DFT results

| compound | symmetry | case | lab value | functional | remark | result |
|---|---|---|---|---|---|---|
| BaMg6Zn4 | P-6m2, No. 187 | neutral Ba interstitial, 33-atom cell | - | GGA-PBEsol | - | near-Fermi-level density of states (DOS, window half-width ≈ 0.4 eV) 0.403 states/eV per atom |
| (10-11) MgRh2Bi4 surface | R-3m, No. 166 | 3.9 Å film | - | GGA-PBEsol | - | γ_surf 0.62 J/m^2 |
| Sn2SiGe3 | P1 | neutral Si vacancy (next to 2 Ge and 2 Sn), 24-atom cell, from the pure elements | - | PET-OMat-S (machine-learned potential) | - | defect formation energy 1.37 eV |
| MnCoPt2Ni2 | P2/m | (001) surface, 19.0 Å film | - | LDA | - | net magnetization 1.13 μB per atom |
| L12 titanium trialuminide | Pm-3m, No. 221 | substitutional Ir on the Ti site, 11.1% Ir | - | GGA-PBEsol | - | near-Fermi-level density of states (DOS, window half-width ≈ 0.4 eV) 0.511 states/eV per atom |
| wolframite-type FeVO4 | P2/c | - | FeVO4 (P-1): ordered moment 4.51 μB (for Fe, the largest of three sites, along the ellipse's major axis, at 2 K, by neutron diffraction) | r2SCAN+rVV10 | not the ground state | maximum spin magnetic moment on a single atom 3.921 Bohr magnetons |
| YFe2Ga2C | P4/mmm, No. 123 | substitutional Zr on the Y site, 1 in 4 | - | r²SCAN | - | lattice parameter a 3.821 angstrom; c-axis length 5.446 angstrom; mean dopant-site bond length (CN = 18) 3.087 angstrom; relative change in volume per atom -1.542 % |
| Sc3Cu2Zn | P-3m1 | neutral O interstitial, 36-atom cell, from the pure elements | - | SOGGA | doubtful: it includes the strain energy of another functional's geometry | defect formation energy -4.29 eV |
| (010) K2HgTe2 surface | C2/m, No. 12 | 14.1 Å film | - | GGA-PBEsol | - | EA 3.09 eV |
| InGaSeTe | P3m1, No. 156 | sheet, 3 layers | - | r2SCAN+D3(BJ)-ATM | doubtful | EA 5.16 eV |
| (0001) FeCu2Al4 surface | R-3m, No. 166 | 6.6 Å film | - | SevenNet-0 (machine-learned potential) | - | γ_surf 1.04 J/m^2 |
| Ba3ScPb2O9 | P-3m1 | neutral Pb vacancy, 30-atom cell | - | AM05 | doubtful: the cell, or its vacuum, may be too small for this result | near-Fermi-level density of states (DOS, window half-width ≈ 0.4 eV) 0.581 states/eV per atom |
| (010) Ag5Cu4 surface | Fmmm, No. 69 | 4.0 Å film | - | GGA-PBEsol | doubtful | vacuum work function 4.65 eV |
| BaIrGa2 | P6_3/mmc, No. 194 | neutral interstitial H, 32-atom cell, from the pure elements | - | optB88-vdW | doubtful: it includes the strain energy of another functional's geometry | defect formation energy -0.45 eV |
| ScHfAg | Pnma, No. 62 | - | - | r²SCAN | - | near-Fermi-level density of states (DOS, window half-width ≈ 0.4 eV) 1.005 states/eV per atom |
| Ba2Mg6Sn3 | P-62m, No. 189 | - | - | SevenNet-l3i5 (machine-learned potential) | - | compression modulus 34 GPa |
| Ta3RhCo8 | P2/m, No. 10 | substitutional Nb on the Ta site (next to 10 Co and 2 Rh), 1 in 6 | - | SOGGA | doubtful: it includes the strain energy of another functional's geometry | ΔE_sub 0.25 eV |
| HfSn3O8 | Immm | neutral Sn vacancy (site 1 of 2), 24-atom cell | - | GGA-PBEsol | doubtful | total magnetization of the cell 3.999 Bohr magnetons |
| Mg2AgInSe4 | I-42m, No. 121 | - | - | PBEsol+D3 | doubtful: it includes the strain energy of another functional's geometry | E_form -0.79 eV per atom |
| Nb2CoNi3 | P6_3/mmc, No. 194 | substitutional Ru on the Co site, 1 in 6 | - | r²SCAN | - | near-Fermi-level density of states (DOS, window half-width ≈ 0.4 eV) 1.203 states/eV per atom; spin polarization near the Fermi level 1.41 %; maximum spin magnetic moment on a single atom 1.641 Bohr magnetons |
| barium nickelate | P6_3mc, No. 186 | substitutional Sc on the Ba site, 1 in 6 | - | TASK | - | total magnetization of the cell 0.982 Bohr magnetons; maximum spin magnetic moment on a single atom 0.294 Bohr magnetons |
| Ba2LaRuO6 | R-3, No. 148 | substitutional Zn on the Ru site, 1 in 4 | - | HSE06 | not the ground state; doubtful | total magnetization of the cell 8 Bohr magnetons |
| Ca3Zn4 | Immm | - | - | r²SCAN | - | V/N 24.3 A^3/atom |
| Ta3Nb4Fe | P4/mmm, No. 123 | - | - | r²SCAN | - | lattice parameter a 3.252 angstrom; c-axis length 13.04 angstrom |